{"compound": "zinc-blende CdS", "space_group": "F-43m", "system": "(100) surface, ending in half a plane of Cd over S", "method": "r2SCAN", "theoretical gap at face [eV]": 1.54}
{"compound": "zinc-blende ZnSe", "system": "zinc-site molybdenum (MoZn), at the chemical potential limit most favorable to the defect", "method": "r2SCAN with HSE06 band edges", "formation energy with Fermi level in mid gap [eV]": 2.46}
{"compound": "BiSiTe3", "space_group": "R-3, #148", "system": "tellurium-site iodine (ITe)", "method": "r2SCAN+rVV10 with HSE06 band edges", "unpaired electrons (charge +1)": 0.00, "unpaired electrons (charge 0)": 1, "unpaired electrons (charge -1)": 0.00}
{"compound": "hexagonal BN", "space_group": "P63/mmc, #194", "system": "diffusion of interstitial manganese, charge state +2, unpaired electrons: 5", "method": "r2SCAN", "migration barrier (within the (0 0 1) plane) [eV]": 0.45}
{"compound": "CaSb2F12", "space_group": "C2, #5", "method": "r2SCAN+rVV10", "energy above hull [meV/atom]": 7, "cohesive energy [eV/atom]": 4.10, "density [g/cm³]": 4.03, "formation energy with spin-orbit coupling [eV/atom]": -2.869}
{"compound": "Sr2CoRhSi2", "space_group": "P-4m2, #115", "method": "r2SCAN+rVV10", "exfoliation energy [meV/Å²]": 54.7, "exfoliation energy [meV/atom]": 144, "layer states at Fermi level [per eV per atom]": 0.83, "layer work function [eV]": 2.80, "layer thickness between outermost nuclei [Å]": 5.30}
{"compound": "LaNi3Al9", "space_group": "R32", "system": "(01-12) surface, ending in half a plane of LaAl over Al, Al and 2 Ni and, on the other side, ending in half a plane of LaAl over Al, Al and Ni2Al", "method": "r2SCAN", "mean surface energy [J/m²]": 1.62, "mean tensile surface stress averaged over directions [N/m]": 1.3}
{"compound": "PtP2O6", "space_group": "Pmna", "method": "r2SCAN with HSE06 band edges", "remark": "only lower bounds", "p type limit above valence band [eV]": -1.01}
{"compound": "SnSe5", "space_group": "C2/m, #12", "system": "(40-1) face, outermost layer Se, subsurface Se, Sn and Se, from the bulk band edges", "method": "r2SCAN+rVV10", "ionization potential [eV]": 6.15}
{"compound": "Ba2Sc2(B2O5)(BO3)2", "space_group": "C2/c, #15", "method": "r2SCAN", "volume [Å³ per atom]": 12.3, "lab value": "volume 12.30 Å³/atom (diffraction)"}
{"compound": "FeAl6", "space_group": "Cmcm, #63", "system": "(001) face, outermost layer half a plane of Al, subsurface 2 Al", "method": "r2SCAN", "work function [eV]": 4.26}
{"compound": "K2NiF4-type Ca2GeO4", "system": "(110) face, outermost layer half a plane of O, subsurface Ca2GeO2, from the bulk band edges", "method": "HSE06", "ionization potential [eV]": 7.25}
{"compound": "Sr2GaTaO6", "space_group": "I4/m", "system": "interstitial H, in the growth that favours it most", "method": "r2SCAN with HSE06 band edges", "remark": "further charges may be stable", "formation energy with Fermi level in mid gap [eV]": 1.55}
{"compound": "BaCdSb2", "space_group": "I4/mmm, #139", "system": "(101) face, outermost layer half a plane of Sb, subsurface Sb and Cd", "method": "r2SCAN+rVV10", "surface energy [J/m²]": 0.67}
{"compound": "AlCl3", "space_group": "C2/m, #12", "method": "r2SCAN+rVV10", "layer strain when freed [%]": 0.0, "layer spacing in the crystal [Å]": 5.81, "shortest contact between layers [Å]": 3.65}
{"compound": "NiPtIrO6", "space_group": "P-31c, #163", "system": "(10-10) face, outermost layer PtO2 (out of PtIrO4), subsurface IrO2 (out of PtIrO4) and Ni2O4", "method": "r2SCAN", "work function [eV]": 6.10}